## spinel MgCr2O4
GGA-PBEsol results
remark: not the ground state
average volume per atom: 10.3 Å³ per atom
measured: volume = 10.33 Å³/atom (diffraction)